Computed values

Within GW (G0W0 from PBE), ScGaN2 (space group P3m1) is found to have a calculated band gap of 2.72 eV.
HfTe2 (space group P-3m1) was studied in DFT (PBEsol), where its calculated band gap equals 0.00 eV.
Within HSE06@PBE, LiSbSe₂ (space group Cm) is found to have a calculated band gap of 0.15 eV.
Pt2Cu3 (space group P-3m1) was studied in WC, where its calculated band gap equals 0.00 eV.
CaCd2As2 (space group P-3m1) was studied in PBEsol0, where its calculated band gap equals 1.56 eV.
Within optB86b-vdW, PtZnOSe (space group R3m) is found to have a calculated band gap of 0.00 eV.
In the lab, GaN (F-43m) shows a band gap of 3.28 eV. zinc-blende gallium nitride (space group F-43m) was studied in HSEsol, where its calculated band gap equals 2.70 eV.
Ba₂LaTaO₆ (space group R-3) (at 16 gigapascals) was studied in PBE0@PBE, where its calculated band gap equals 6.13 eV.
As measured, unstrained WMoS4 (alloy, P63/mmc) has a band gap of 1.4 eV (photoluminescence at ambient conditions). WMoS₄ (space group P-6m2) ((0001) biaxial strain, ε = +2%) was studied in GFN1-xTB (tight binding) (remark: doubtful: it relaxed to a cell whose proportions differ from the given one's by over 8%), where its calculated band gap equals 0.55 eV.
Cs₂LiVS₄ (space group Fddd) (+1.2% uniaxial deformation along [010]) was studied in DFT (PBEsol), where its calculated band gap equals 1.59 eV.
Within LAK, Sr₂Zn₄TlIn (space group R-3m) is found to have a calculated band gap of 0.00 eV.
Ag₂LaNdO₄ (space group I-4m2) (fixed Na₂LaNdO₄ cell) was studied in DFT (PBEsol), where its calculated band gap equals 0.00 eV.
TlGaSeTe (space group R3m) was studied in r²SCAN+D3(BJ), where its calculated band gap equals 0.00 eV.
T′-La2CuO4 (space group I4/mmm) was studied in WC, where its calculated band gap equals 0.00 eV.
Measurements on NbN (Fm-3m) find a band gap of 0 eV (a metal, no gap). Within PBE+rVV10L, WC-type niobium nitride is found to have a calculated band gap of 0.00 eV.
Within vdW-DF, HfWO₅ (space group Cc) (fixed TiWO₅ cell) is found to have a calculated band gap of 2.03 eV.
Experiment gives TiO2 (phase not stated) a band gap of 3.2 eV (pure). TiO₂ (titanium dioxide) (space group R32) was studied in DFT-LDA, where its calculated band gap equals 3.43 eV.
Within HSE06@PBE, NbPO5 (space group P4/nmm) is found to have a calculated band gap of 5.31 eV.
Experiment gives BiTaO4 (phase not stated) a band gap of 2.7 eV. BiTaO₄ (bismuth tantalate) (space group I4₁/amd) was studied in HSE06@PBE, where its calculated band gap equals 4.03 eV.
ZnMnS₂ (space group R3m) (fixed CdMnS₂ cell) was studied in DFT-LDA, where its calculated band gap equals 0.43 eV.
Within DFT-LDA, rhombohedral perovskite potassium niobate is found to have a calculated band gap of 1.95 eV.
VCoSi (space group F-43m) ((001) biaxial strain, ε = +2%) was studied in GW (G0W0 from PBE), where its calculated band gap equals 0.73 eV.
Within GW (G0W0 from PBE), Al2TeSe (space group P63mc) is found to have a calculated band gap of 1.71 eV.
LiRu₂Tl (space group I4/mmm) was studied in WC, where its calculated band gap equals 0.00 eV.